ordered Mg0.4Hg0.6S0.8Te0.2 in R3m by BLYP+D3 => volume 27.0 Å³ per atom
In5NAs4 in Imm2 by vdW-DF-C09 => volume 25.8 Å³ per atom
AlBN2 in R3m by r²SCAN => volume 8.2 Å³ per atom
CsZnAs in C2/m, at 1 GPa by r²SCAN => volume 31.6 Å³ per atom
LuBiO3 in R3c by r²SCAN => volume 15.2 Å³ per atom
Tl2Se in P-3m1 by SevenNet-0 (machine-learned potential) (remark: doubtful: it relaxed to a cell whose proportions differ from the given one's by over 8%) => volume 37.1 Å³ per atom
MgCdSSe in P3m1, at 8 GPa by GGA-PBEsol => volume 22.5 Å³ per atom
MgAg2In in Fm-3m by TM => volume 18.3 Å³ per atom
fluorite-type LuH2 in Fm-3m by LAK => volume 10.6 Å³ per atom [expt.: volume = 10.62 Å³/atom (diffraction)]
TeSbI in P3m1 by vdW-DF3-opt1 => volume 35.4 Å³ per atom [expt.: TeSbI (C2/m): volume = 34.63 Å³/atom (diffraction)]
ordered BaSe0.25Te0.75 in Pmmm by GGA-PBEsol => volume 40.2 Å³ per atom
RbMgH3 (rubidium magnesium hydride) in R-3m by PET-OMAD-S+D3(BJ) (machine-learned potential) => volume 13.9 Å³ per atom
ScIn3BN5 in R3m by GGA-PBEsol => volume 13.5 Å³ per atom
CrRh in P4/mmm by r²SCAN => volume 12.6 Å³ per atom
MoNAs in Cmc2_1 by HSE => volume 12.3 Å³ per atom
YSO in Cmce by BLYP => volume 17.6 Å³ per atom